First-principles data

Crystal	Symmetry	Method	E_form [eV atom⁻¹]	observed
ordered Hf0.9375Zr0.0625O2	#229	r2SCAN	-3.8	-
MgNi7B16O32	#5	r²SCAN+U	-2.3	-
AgCuCdSiS4	Pc	r²SCAN+rVV10	-0.6	-
Sc3Fe4Ge4	#71	r2SCAN	-0.5	-
B2 YCu	-	r2SCAN	-0.2	formation enthalpy -39 kJ/mol, or -0.2 eV/atom
CsRe6Se8I3	P21/c	r²SCAN+rVV10	-0.6	-
Sr6La2Al5Ta3O24	R-3m	r2SCAN	-3.4	-
CsGaP	#12	HSEsol	-0.5	-
NaC3ON3	#61	r²SCAN+rVV10	0.0	-
NbPd6Al	P4/mmm	r2SCAN	-0.5	-
TiNb2C3	#71	r2SCAN	-0.8	-
CaHfIr2	#123	PBEsol	-0.7	-
Li2C2 (lithium carbide)	#71	r2SCAN	-0.1	formation enthalpy -0.154 eV/atom (298 K)
BaTe3 (barium tritelluride)	#113	r2SCAN	-1.1	-
HfTi2C3	#71	r2SCAN	-1.0	-
Cu2GaS3	#9	r2SCAN	-0.6	-
AgBe2AlTe4	I-4	r²SCAN+rVV10	-0.4	-
Sc7Pd2Te2	Imm2	r2SCAN	-0.8	-
MgPd4Au4	#139	r2SCAN	-0.3	-
inverse Heusler Mn2RuSi	-	r2SCAN	-0.4	-
Ba4YCuW2O12	#166	r2SCAN	-2.9	-
Hg2Si2Sb3P	C2	r²SCAN+rVV10	0.1	-
Ca5Rh2	#15	r2SCAN	-0.3	-
Zr3Sn	#221	r2SCAN	-0.4	-